First-principles data

Calculations on NaSr₅Ti₄V₂N₁₂ (P4mm, tetragonal) with r2SCAN yield a formation energy of -1.43 eV per atom. With r2SCAN, we obtain for GdIn₃O₆ (P-3m1, trigonal) a density of 7.06 g/cm³, an energy above competing phases of 129 meV/atom and a cohesive energy of 5.02 eV/atom. With r2SCAN, we obtain for ThMnAsN (P4/nmm, tetragonal) a largest atomic moment of 3.89 μB, a magnetisation of 0.00 T and a lead of parallel spins over the best other order of -472.5 meV per magnetic atom. Calculations on AgFe₂F₈ (Pmna, orthorhombic) with r2SCAN+U yield a volume of 12.8 Å³ per atom. Calculations on YAlO3 (Cmcm) with r2SCAN yield a magnetic moment of 0.00 μB per atom. With HSE06, we obtain for Cu₅GaO₄ (P-3m1, trigonal) a theoretical band gap of 1.41 eV. Calculations on CuAuTa₂Se₅ (P2/m, monoclinic) with r2SCAN+rVV10 yield a theoretical band gap of 0.00 eV. Calculations on Mg₅CrAs₄ (P-3m1, trigonal) with r2SCAN+rVV10 yield a largest atomic moment of 3.65 μB, a magnetisation of 0.05 T and a size of the spin polarisation at Fermi level of 41 %. Calculations on CaCr₂Bi₂ (P-3m1, trigonal) with r2SCAN yield a magnetic moment of 1.60 μB per atom. With r2SCAN+rVV10, we obtain for CuCo₂Se₃ (Cmcm, orthorhombic) a volume of 18.1 Å³ per atom. Calculations on InMoO (P-1, triclinic) with r2SCAN yield a density of 7.43 g/cm³, an energy above competing phases of 73 meV/atom, a cohesive energy of 4.63 eV/atom and a states at Fermi level of 0.32 per eV per atom. Calculations on La2PdS5 (Pmc21) with r2SCAN+rVV10 yield a volume of 21.8 Å³ per atom. Calculations on Co₂GeS₄ (Pmn2₁, orthorhombic) with r2SCAN yield a magnetic moment of 0.00 μB per atom. Calculations on CsHgBi (Cmcm, orthorhombic) with r2SCAN yield a magnetic moment of 0.00 μB per atom. With HSE06, we obtain for rutile VO2 (P42/mnm) a bulk modulus in HSE06 of 278 GPa, a shear modulus in HSE06 of 141 GPa and a Young's modulus in HSE06 of 362 GPa. Measurements on VO2 (monoclinic M1, P21/c) find a bulk modulus of 194 GPa (single crystal, 300 K, single-crystal XRD equation of state). Calculations on D019 Mn₃Ga (P6₃/mmc, hexagonal) with r2SCAN, by a search for non-collinear orders yield a net moment with spins free to turn of 0.00 μB per formula unit. With r2SCAN, we obtain for Cu2MoO5 (I41/a) a shear modulus of 36 GPa and a Young's modulus of 96 GPa. With r2SCAN+rVV10, we obtain for CoNb₈Si₂Te₈ (C2, monoclinic) (remark: the magnetic order is undecided) a largest atomic moment of 1.75 μB, a magnetisation of 0.04 T, a size of the spin polarisation at Fermi level of 29 % and a lead of parallel spins over the best other order of 3 meV per magnetic atom. With r2SCAN, we obtain for Na₄RuO₄ (I4/m, tetragonal) a formation energy of -1.44 eV per atom. With HSE06, we obtain for La2AgO4 (I4/mmm) a largest atomic moment of 0.06 μB and a magnetisation of 0.01 T. With r2SCAN, we obtain for NbV₅In₂ (P-4m2, tetragonal) (remark: the magnetic order is undecided) a largest atomic moment of 1.71 μB, a magnetisation of 0.07 T, a size of the spin polarisation at Fermi level of 8 % and a lead of parallel spins over the best other order of -84 meV per magnetic atom. Calculations on B4C (Cm) with derived from r2SCAN and from AFQMC on cohesion (with the RPA's size correction) yield a cohesive energy per volume by AFQMC of 0.892 eV/Å³. With r2SCAN+U, we obtain for Gd₂Ni₂O₅ (P2₁/m, monoclinic) a volume of 12.0 Å³ per atom. With r2SCAN+rVV10, we obtain for TiRuTeO₇ (P2₁, monoclinic) a volume of 10.8 Å³ per atom. Calculations on AuInMoS₄ (P2, monoclinic) with r2SCAN+rVV10 yield a density of 5.76 g/cm³, an energy above competing phases of 72 meV/atom and a cohesive energy of 4.18 eV/atom. With PBEsol, we obtain for the (411) surface of Ca4MgPdSi2 (I4/mcm) a work function of 3.03 eV. Calculations on CaYH₄ (P4/mmm, tetragonal) with r2SCAN (remark: the crystal is unstable) yield an energy to give off H2 of 1.82 eV per molecule. With r2SCAN, we obtain for CuInO (P1, triclinic) a volume of 13.6 Å³ per atom. Calculations on CoAl₂ (Fddd, orthorhombic) with r2SCAN yield a density of 4.62 g/cm³, an energy above competing phases of 95 meV/atom, a cohesive energy of 4.31 eV/atom and a states at Fermi level of 0.50 per eV per atom. With r2SCAN+U, we obtain for FeTi(BO₃)₂ (P2/c, monoclinic) a formation energy of -2.61 eV per atom. With r2SCAN, we obtain for HfAlC (P6₃/mmc, hexagonal) a formation energy of -0.59 eV per atom. Calculations on Be₄SiC₃ (I-4m2, tetragonal) with HSE06 yield a theoretical least direct gap of 2.60 eV.